First-principles data

Within DFT-PBEsol, Cs2AuSb (Cmcm) is found to have a conduction-band effective mass of 0.49 m0.
Within DFT (LDA), MgIrLi2 (I4/mmm) is found to have a volume per atom of 13.7 Å3/atom.
Within DFT-r2SCAN, Fe5Cu2Ni (R-3m) (constrained to the Ru5Cu2Ni lattice) is found to have a calculated energy band gap of 0.00 eV.
Experiment gives Ta2O5 (Pmmm) a volume of 12.73 Å³/atom (diffraction). Within SevenNet-l3i5 (machine-learned potential), tantalum pentoxide (Ta2O5) (C2/m) is found to have a volume per atom of 18.6 Å3/atom.